Computed values

According to GGA-PBE, monoclinic Fe2NiPt3 in #10 (shear strain of +3% between the [001] and [010] directions) has a density of states N(E) averaged over approximately E_F ± 0.2 eV of 0.959 states/eV per atom, a spin polarization around the Fermi energy of -55.06 %, a largest single-site spin moment (m_max) of 2.998 Bohr magnetons, an E_strained − E_unstrained of 2.769 meV atom⁻¹ and a τ of 2.127 GPa.
Experimentally, Ni0.5Pt0.5 (alloy, Fm-3m) has an ordered moment of 0.28 μB (for Ni, magnetic diffuse neutron scattering). At the GGA-PBEsol level, PtNi in R-3m shows a density of states N(E) averaged over approximately E_F ± 0.2 eV of 1.436 states/eV per atom, a mean Fermi velocity ⟨v_F⟩ of 3.427 10⁵ m/s, a spin polarization around the Fermi energy of -62.05 % and a largest single-site spin moment (m_max) of 0.791 Bohr magnetons.
According to GGA-PBEsol, monoclinic Co2Ge3Ni2Si in #6 (uniaxially strained by -3% along [010], zero transverse strain) has a density of states N(E) averaged over approximately E_F ± 0.2 eV of 0.373 states/eV per atom, an E_strained − E_unstrained of 6.856 meV atom⁻¹ and a uniaxial stress (tension positive) of -5.970 GPa.
At the GGA-PBEsol level, rhombohedral AsBrCoZn in #160 (under biaxial strain of +1.2% in the (0001) plane) shows a density of states N(E) averaged over approximately E_F ± 0.2 eV of 0.388 states/eV per atom, a mean Fermi velocity ⟨v_F⟩ of 3.744 10⁵ m/s, an E_strained − E_unstrained of 1.208 meV atom⁻¹ and an average in-plane stress (tensile positive) of 0.911 GPa.
At the GGA-PBE level, orthorhombic FeMnNiPt in #47 ([100] axis strained uniaxially by +1.5%) shows a density of states N(E) averaged over approximately E_F ± 0.2 eV of 1.109 states/eV per atom, a spin polarization around the Fermi energy of -36.90 %, a largest single-site spin moment (m_max) of 3.312 Bohr magnetons, an E_strained − E_unstrained of 1.267 meV atom⁻¹ and a uniaxial stress (tension positive) of 2.140 GPa.
According to GGA-PBEsol, orthorhombic Re3Rh5 in #25 has a density of states N(E) averaged over approximately E_F ± 0.2 eV of 0.927 states/eV per atom.
At the LAK level, trigonal C4VZr5 in #164 (constrained to the Ti5VC4 lattice) shows a density of states N(E) averaged over approximately E_F ± 0.2 eV of 0.264 states/eV per atom.
According to optB86b-vdW, ReAsF in P-6m2 (at 1.5 GPa) has a density of states N(E) averaged over approximately E_F ± 0.2 eV of 0.688 states/eV per atom.
According to r2SCAN+rVV10, MoVTe2Se2 in P3m1 has a density of states N(E) averaged over approximately E_F ± 0.2 eV of 0.113 states/eV per atom, a spin polarization around the Fermi energy of 8.85 % and a largest single-site spin moment (m_max) of 1.131 Bohr magnetons.
According to RPBE, Zr2VRu3Si3 in Amm2 (+3.6% shear strain between [100] and [010]) has a density of states N(E) averaged over approximately E_F ± 0.2 eV of 0.616 states/eV per atom, a spin polarization around the Fermi energy of 24.50 % and a largest single-site spin moment (m_max) of 1.086 Bohr magnetons.
At the PW91 level, cubic CeMg in #221 (remark: doubtful) shows a density of states N(E) averaged over approximately E_F ± 0.2 eV of 3.431 states/eV per atom.
At the r²SCAN level, hexagonal CNRuTi in #186 (constrained to the RuCrCN lattice) shows a density of states N(E) averaged over approximately E_F ± 0.2 eV of 0.350 states/eV per atom.